Q: What does PET-MAD-S 1.6 (machine-learned potential) give for Hf4InGaN2 (space group P-6m2)?
A: The elastic constant C44 is 99.18 GPa, the Poisson's ratio (Hill average) is 0.221, the longitudinal speed of sound in a polycrystal is 4.694 km/s, the transverse speed of sound in a polycrystal is 2.808 km/s and the elastic Debye temperature is 365.9 K.

Task: estimate the BLYP result for P substituting for S (site 5 of 5) in Cd8S5Te3 (space group Cm) (1 in 10) (remark: doubtful: it includes the strain energy of another functional's geometry).
Answer: substitution energy 1.79 eV

Task: estimate the HSE03 result for a neutral In vacancy defect (site 3 of 3) in In3Ga4AlN8 (space group R3m) (periodic cell with 48 atoms).
Answer: computed widest gap near the Fermi level 0.552 eV, computed gap between filled and empty levels 0.552 eV, net spin moment of the cell 3 μB and largest spin moment on one atom 0.639 μB

Q: What does r2SCAN give for the (010) surface of GeSiCSn (space group Pmm2) (16.9 Å film)?
A: The work function is 4.59 eV.

Q: What does rMS-RPBEl give for VPt4Pd2 (space group C2/m) (remark: doubtful: it includes the strain energy of another functional's geometry)?
A: The formation energy is -0.29 eV per atom.

Task: estimate the B1WC result for GaAlO3 (space group R3c).
Answer: computed band gap 5.73 eV
Experiment gives GaAlO3 (alloy, R-3c) a band gap of 6.45 eV (film, XPS energy-loss onset).

Q: What does PBEsol give for Au4Cu3(100) surface (space group I4/mmm) (5.8 Å thick film)?
A: The surface energy is 1.31 J/m².

Q: What does SCAN+rVV10 give for Mn2GaGe(110) surface (space group I4mm) (7.7 Å thick film)?
A: The density of states within about 0.2 eV of the Fermi level is 0.471 states/eV per atom, the spin polarisation near the Fermi level is -21.05 % and the largest spin moment on one atom is 3.945 μB.

Q: What does optB88-vdW give for a neutral W vacancy defect in FeWO4Cl (space group P4/nmm) (28-atom cell, μ_i = μ_i(pure element)) (remark: not the ground state; doubtful: it includes the strain energy of another functional's geometry)?
A: The formation energy is 11.30 eV.

Q: What does PBEsol give for YSc2N(11-20) surface (space group R-3m) (9.7 Å thick film)?
A: The work function is 3.11 eV.

Q: What does MACE-MPA-0 (machine-learned potential) give for Mg3LaY2Zn6In3 (space group C2)?
A: The transverse speed of sound in a polycrystal is 2.359 km/s and the elastic Debye temperature is 279.9 K.

Q: What does r2SCAN+D4 give for Se substituting for I (site 3 of 4) in HgI2Cl (space group P1) (1 in 16)?
A: The net spin moment of the cell is 1 μB and the largest spin moment on one atom is 0.424 μB.

Task: estimate the LDA result for C substituting for N in ZnAlNO (space group Pca21) (1 in 8).
Answer: computed gap between filled and empty levels 0.214 eV

Task: estimate the LDA result for CrPO5 (space group P4/n) (remark: doubtful: it includes the strain energy of another functional's geometry).
Answer: formation energy -2.25 eV per atom

Q: What does r2SCAN+D3(BJ) give for a sheet of Nb2Te (space group P4/nmm) (1 layer)?
A: The work function is 3.86 eV.

Task: estimate the EAM (force field) result for Ni2Co5CuAl8 (space group Amm2).
Answer: volume 13.2 Å³ per atom

Q: What does vdW-DF-cx give for BiTeSeCl4 (space group P-1) (remark: doubtful: it includes the strain energy of another functional's geometry)?
A: The energy of mixing from BiTe2Cl4 and BiSe2Cl4 in the P-1 structure is -21.00 meV/atom.

Q: What does PBEsol give for O substituting for N in Ti4N (space group Cmmm) (1 in 6)?
A: The density of states within about 0.4 eV of the Fermi level is 0.862 states/eV per atom.

Q: What does HSE06 give for CdZn4Se4Te (space group Imm2)?
A: The lattice constant a is 4.141 Å, the lattice constant b is 4.159 Å, the lattice constant c is 29.45 Å, the density is 5.353 g/cm³, the mean distance to the nearest neighbour is 2.517 Å and the shortest distance between two atoms is 2.485 Å.

Task: estimate the HSE06 result for Mg3LaY2Ir3(010) surface (space group Amm2) (6.3 Å thick film).
Answer: computed band gap 0.00 eV

Task: estimate the vdW-DF-C09 result for RuB(10-10) surface (space group P63/mmc) (4.9 Å thick film).
Answer: density of states within about 0.2 eV of the Fermi level 0.629 states/eV per atom

Q: What does LDA give for SrCa2Zn9 (space group R-3m)?
A: The density of states within about 0.4 eV of the Fermi level is 0.388 states/eV per atom.

Q: What does PBEsol give for the neutral Al self-interstitial in Sr2Zn3Al4Si (space group P-4m2) (periodic cell with 30 atoms)?
A: The density of states within about 0.4 eV of the Fermi level is 0.325 states/eV per atom.

Q: What does PBEsol give for Sr2Mn3As2O2(100) surface (space group I4/mmm) (7.8 Å thick film)?
A: The work function is 3.33 eV.